DFT results

InScN2 (P4/mmm, No. 123), nitrogen-site oxygen (next to 2 In and 4 Sc), sublattice concentration 1/16 by DFT (PBE) => lattice parameter along the a axis 3.252 angstrom, lattice parameter c 4.667 angstrom, average of the 6 shortest interatomic distances from the doping site 2.365 angstrom, per-atom volume change ΔV/V_0 0.277 %
Sn2GeSi5 (Amm2, No. 38) by DFT (r2SCAN) (remark: doubtful: the gap is so narrow that the bands may be inverted) => electron effective mass m* 0.27 m_0
α-quartz silicon(IV) oxide(0001) surface (P3121, No. 152), 5.5-Å-thick slab by HSE06@PBE => ionisation energy 9.61 eV [observed: SiO2 (amorphous): ionisation energy = 9.4 eV]
TaSe2 (P63/mmc), As substituting for Se, 1 in 16 by PBE+D3(BJ) => substitution energy E_sub 1.66 eV
InGaPAs (R3m) by DFT (PBE) => lattice parameter along the a axis 4.137 angstrom, lattice parameter c 40.68 angstrom
zinc-blende indium mononitride by DFT (LDA) => calculated occupied-unoccupied gap 0.000 eV
Hg3AsSe4I (P63mc, No. 186), sheet, 1 ML by PBE+D3(BJ) (remark: doubtful) => CBM depth below vacuum 3.91 eV
Sn3ZrO8 (Immm, No. 71), tin-site titanium (site 2 of 2), sublattice concentration 1/6 by DFT (r2SCAN) => lattice parameter along the a axis 6.401 angstrom, lattice constant b 6.731 angstrom, lattice parameter c 6.769 angstrom, average of the 6 shortest interatomic distances from the doping site 1.999 angstrom, per-atom volume change ΔV/V_0 -1.725 %
orthorhombic perovskite barium zirconium trisulfide by HSE06@PBE => calculated VBM–CBM gap 2.09 eV [observed: band gap = 1.78 eV (powder, diffuse reflectance)]
hafnium zirconate (HfZrO4) (P21, No. 4), (100) facet, 10.2-Å-thick slab by SevenNet-l3i5 (machine-learned potential) => specific surface energy 1.47 J m⁻²
PdSeS (P21/c), (010) surface, 5.7 Å film by hybrid DFT (HSE06) => CBM depth below vacuum 4.51 eV
HgCaGeSe3 (P-6, No. 174) by DFT (r2SCAN) => calculated maximum gap around the Fermi energy 0.834 eV, calculated occupied-unoccupied gap 0.834 eV
TiHfAlCuO6 (R3, No. 146) by DFT (LDA) (remark: doubtful) => m_h* (harmonic average over directions) 4.180 m_0
LiI (Fm-3m) by MACE-MPA-0 (machine-learned potential) => enthalpy of formation -1.32 eV atom⁻¹ [observed: formation enthalpy = -1.41 eV/atom (single crystal, 298 K)]
Mo3NbSe8 (Pmm2, No. 25), selenium-site tellurium (site 3 of 4), sublattice concentration 1/16 by rev-vdW-DF2 (remark: doubtful) => electronic DOS in a window of about ±0.4 eV centered on the Fermi energy 0.294 states/eV per atom
indium(II) telluride (InTe) (R3m, No. 160), sheet, 2-layer by PBE+D3(BJ) => average nearest-neighbor distance 2.825 angstrom, thickness t measured between outermost atomic centres 14.29 angstrom, mean interlayer distance 8.701 angstrom
Se7S (I4/mmm) by PET-OMat-S (machine-learned potential) (remark: doubtful: the cell and its end members may not have kept one structure) => ΔH_mix from the Cmmm end members S and Se 8.554 meV per atom
MnP-type platinum monosilicide(010) surface, 5.4-Å-thick slab by DFT (PBEsol) => specific surface energy 1.69 J m⁻²
Cd3MgS4(010) surface (P21/m, No. 11), 7.6-Å-thick slab by DFT (PBEsol) => CBM depth below vacuum 4.68 eV
GaIn2As3(100) surface (Imm2, No. 44), 8.4-Å-thick slab by DFT (LDA) => ionisation energy 4.98 eV
Ga2YN3 (P3m1, No. 156) by DFT (PBE) => calculated maximum gap around the Fermi energy 1.235 eV, calculated occupied-unoccupied gap 1.235 eV
ScGe2SbSe5 (P3m1, No. 156), sheet, 1 ML by DFT (PBE) (remark: doubtful) => ionisation energy 6.15 eV
rock-salt yttrium monoarsenide(001) surface, 8.7-Å-thick slab by DFT (PBE) (remark: doubtful) => electronic DOS in a window of about ±0.2 eV centered on the Fermi energy 0.081 states/eV per atom
zirconium disilicide (ZrSi2) (Cmcm, No. 63), (001) facet, 5.5-Å-thick slab by DFT (LDA) => work function 4.53 eV [observed: ZrSi2 (Cmcm): work function = 3.95 eV]